{"formula": "1T-SnSe2", "case": "applied [11-20]–[1-100] shear of +4.5%", "xc": "HSE06+D3", "lowest optical phonon frequency at Γ (imaginary shown as negative) [cm-1]": 115.9}
{"formula": "hexagonal Ta4Ti3", "sg": "No. 191", "xc": "r²SCAN", "crystallographic density Dx [g/cm³]": 11.64, "average nearest-neighbor distance [Å]": 2.708, "a [Å]": 5.247, "unit-cell parameter c [Å]": 5.191, "average Ti-site bond length (4 nearest neighbors) [Å]": 2.624}
{"formula": "cubic Ba3MgO", "sg": "No. 221", "case": "(001)-plane biaxial strain: -2%", "xc": "GGA-PBEsol", "remark": "without LO-TO splitting", "highest phonon wavenumber at q = 0 (without LO–TO splitting) [cm-1]": 147}
{"formula": "orthorhombic Al4CS4", "sg": "No. 36", "xc": "MACE-MPA-0+D3(BJ) (machine-learned potential)", "highest zone-center phonon frequency of the computed cell [cm-1]": 725.1}
{"formula": "infinite-layer SrCuO2", "case": "uniaxial strain ∥ [100]: +2.25%, transverse dimensions constant", "observed": "unstrained SrCuO2 (Cmcm): highest zone-centre phonon 580 cm⁻¹ (single crystal, polarized far-infrared reflectivity fit)", "xc": "GGA-PBEsol", "remark": "without LO-TO splitting", "highest phonon wavenumber at q = 0 (without LO–TO splitting) [cm-1]": 511}
{"formula": "RbMgZnBO3Br2", "sg": "R3", "case": "on the lattice of KMgZnBO3Br2", "xc": "GGA-PBEsol", "remark": "without LO-TO splitting", "highest phonon wavenumber at q = 0 (without LO–TO splitting) [cm-1]": 1263}
{"formula": "trigonal Ge3Si2C", "sg": "No. 156", "xc": "SG4", "volume per atom [Å3/atom]": 17.9}
{"formula": "orthorhombic BaSr2CaO4", "sg": "No. 65", "case": "(001)-plane biaxial strain: -1.6%", "xc": "PET-OMat-S (machine-learned potential)", "volume per atom [Å3/atom]": 17.4}
{"formula": "orthorhombic P4Se3", "sg": "No. 62", "xc": "PET-OMat-S+D3(BJ) (machine-learned potential)", "enthalpy of formation [eV/atom]": 0.01}
{"formula": "hexagonal OsB2", "sg": "No. 194", "observed": "OsB2 (Pmmn): volume 9.18 Å³/atom (diffraction)", "xc": "GGA-PBEsol", "volume per atom [Å3/atom]": 8.9}
{"formula": "Cs2KInCl4", "sg": "P2/m", "xc": "GGA-PBEsol", "bulk modulus [GPa]": 18}
{"formula": "rhombohedral Sr3CdC4N8", "sg": "No. 166", "xc": "r²SCAN", "volume per atom [Å3/atom]": 16.1}